DFT results

Within PET-MAD-S 1.6 (machine-learned potential), Cu2B2S3Se (space group Pc) (-3% [100] uniaxial strain) is found to have an atomic volume of 14.5 A^3/atom. AuNiBa6 (space group P-31c) was studied in DFT (LDA), where its atomic volume equals 44.2 A^3/atom. Within DFT-r2SCAN, HgCd2O3 (space group Imm2) is found to have an atomic volume of 17.0 A^3/atom. HgZn2Se2Te (space group Cm) was studied in PET-MAD-S 1.6 (machine-learned potential), where its atomic volume equals 26.7 A^3/atom. When unstrained Nb2SnO6 (C2/c) is measured, the volume is 12.87 Å³/atom (diffraction). Within DFT-r2SCAN, Nb2SnO6 (space group C2/c) (biaxial ε∥ = +3%, (001) plane) is found to have an atomic volume of 13.5 A^3/atom. Zn2Sc3Si4 (space group C2/m) was studied in SevenNet-l3i5 (machine-learned potential), where its atomic volume equals 17.0 A^3/atom. Cs3O4F (space group I4/mmm) (at 4 gigapascals) was studied in DFT-r2SCAN, where its atomic volume equals 21.2 A^3/atom. Within DFT (LDA), Cs3AsS4 (space group I-43m) is found to have an atomic volume of 32.8 A^3/atom. Experimentally, TiAg (P4/mmm) has a volume of 17.17 Å³/atom (diffraction). Within r²SCAN-L, TiAg (space group Pm-3m) is found to have an atomic volume of 17.7 A^3/atom. Within DFT-HSE06, NbZr8 (space group I4/mmm) is found to have an atomic volume of 22.5 A^3/atom. Within DFT-r2SCAN, BaMgIn3 (space group I-4m2) (-0.75% uniaxial strain along [100]) is found to have an atomic volume of 29.3 A^3/atom. Experimentally, unstrained CaF2 (Fm-3m) has a volume of 13.58 Å³/atom (diffraction). fluorite CaF2 (+0.5% [111] uniaxial strain) was studied in DFT-HSE06, where its atomic volume equals 13.6 A^3/atom.